compound, space group, case, functional, result, expt.
ordered Ga0.5Al0.5N, P3m1, at 0.5 GPa, PBE, lowest optical phonon frequency at Γ (imaginary shown as negative) 182.6 cm^-1; average high-frequency dielectric constant 5.149, "Ga0.5Al0.5N (alloy, P63mc): electronic permittivity = 4.4 (film, in the basal plane, infrared ellipsometry)"
hexagonal-diamond Ge, P63/mmc, +1.2% (0001) biaxial strain, LDA, lowest optical phonon frequency at Γ (imaginary shown as negative) 53.80 cm^-1, -
zinc-blende InAs, F-43m, "+2.4% biaxial strain in the (111) plane, other dimensions held", GFN1-xTB (tight binding), lowest optical phonon frequency at Γ (imaginary shown as negative) 208.1 cm^-1, -
HfO4Si, P-6m2, "biaxially strained by +2% in the (10-10) plane, cell otherwise fixed", PBEsol, lowest optical phonon frequency at Γ (imaginary shown as negative) 42.54 cm^-1; average high-frequency dielectric constant 2.268; mean long-wavelength refractive index 1.506, unstrained HfO4Si (phase not stated): electronic permittivity = 3.8
YScAlN3, P3m1, -, PET-MAD-S 1.6 (machine-learned potential), lowest optical phonon frequency at Γ (imaginary shown as negative) 151.3 cm^-1, -
Y3AlO6, R3, -, PBEsol, lowest optical phonon frequency at Γ (imaginary shown as negative) 159.7 cm^-1, -
GeTiO4, P63mc, -, PBEsol, lowest optical phonon frequency at Γ (imaginary shown as negative) -50.23 cm^-1; average high-frequency dielectric constant 2.652; mean long-wavelength refractive index 1.628; birefringence n∥ − n⊥ relative to the optic axis 0.003, -
AsBaCaLaO6, F-43m, -, MACE-MPA-0 (machine-learned potential), lowest optical phonon frequency at Γ (imaginary shown as negative) -157.6 cm^-1, -